{"compound": "monoclinic MgPbSn₂Te₄", "space_group": "No. 10", "method": "r2SCAN", "V/N [Å^3/atom]": 31.7}
{"compound": "Ti3C2", "space_group": "P-3m1", "method": "r2SCAN+SOC", "V/N [Å^3/atom]": 12.1}
{"compound": "rhombohedral Co₄AsP₃SeS₃", "space_group": "No. 146", "method": "PBEsol", "V/N [Å^3/atom]": 13.4}
{"compound": "Mn2PtPd", "space_group": "P4/mmm", "method": "HSE06", "remark": "not the ground state", "V/N [Å^3/atom]": 15.4}
{"compound": "Ga2B3As3Sb2", "space_group": "Imm2", "system": "at 16 GPa", "method": "r2SCAN", "V/N [Å^3/atom]": 16.5}
{"compound": "anti-CdI2-type Ti₂O", "system": "+1% uniaxial strain along [1-100]", "method": "LDA", "V/N [Å^3/atom]": 11.6}
{"compound": "NbRu3", "space_group": "P63/mmc", "method": "r2SCAN", "V/N [Å^3/atom]": 14.5}
{"compound": "alpha-GeTe", "space_group": "No. 160", "method": "WC", "V/N [Å^3/atom]": 26.2, "experiment": "GeTe (Fm-3m): volume 27.16 Å³/atom (diffraction)"}
{"compound": "SrCa2Ni3Si6", "space_group": "C2/m", "method": "PBEsol", "V/N [Å^3/atom]": 17.5}
{"compound": "CuIn4AlSe8", "space_group": "P-42m", "method": "LDA", "V/N [Å^3/atom]": 25.9}
{"compound": "KIF6", "space_group": "R-3", "method": "r2SCAN", "V/N [Å^3/atom]": 15.6}
{"compound": "cubic MnRhCoSi", "space_group": "No. 216", "method": "MACE-MPA-0 (machine-learned potential)", "V/N [Å^3/atom]": 12.4}
{"compound": "trigonal CaMg₂Sb₂", "space_group": "No. 164", "method": "BLYP", "V/N [Å^3/atom]": 30.0, "experiment": "volume 28.51 Å³/atom (diffraction)"}
{"compound": "Hf2TaSe4Te2", "space_group": "P3m1", "method": "BEEF-vdW", "V/N [Å^3/atom]": 27.8}
{"compound": "monoclinic SnBr₂I₂", "space_group": "No. 15", "system": "at 4.5 GPa", "method": "r2SCAN+D3(BJ)", "V/N [Å^3/atom]": 32.0}
{"compound": "InGa3PAs3", "space_group": "R3m", "method": "GAM", "V/N [Å^3/atom]": 25.2}
{"compound": "tetragonal CdSiN₂", "space_group": "No. 119", "method": "LDA", "V/N [Å^3/atom]": 17.8}
{"compound": "cubic YRhTe", "space_group": "No. 216", "system": "-2.4% biaxial strain in the (111) plane", "method": "TM", "V/N [Å^3/atom]": 21.9}
{"compound": "monoclinic ZrVC", "space_group": "No. 12", "method": "r2SCAN+SOC", "V/N [Å^3/atom]": 14.0}
{"compound": "rhombohedral Mg₂Cd₅STe₆", "space_group": "No. 160", "system": "+1.2% biaxial strain in the (0001) plane", "method": "HSE06", "V/N [Å^3/atom]": 33.8}
{"compound": "cubic Mn", "space_group": "No. 223", "method": "PBEsol", "V/N [Å^3/atom]": 10.4, "experiment": "Mn (I-43m): volume 12.20 Å³/atom (diffraction)"}
{"compound": "tetragonal Ca₂TeO", "space_group": "No. 123", "method": "r2SCAN", "V/N [Å^3/atom]": 24.8}
{"compound": "trigonal MgHgSeTe", "space_group": "No. 156", "method": "HSE06", "V/N [Å^3/atom]": 31.2}
{"compound": "Sc2ZnGa", "space_group": "P4/mmm", "method": "SG4", "V/N [Å^3/atom]": 18.1}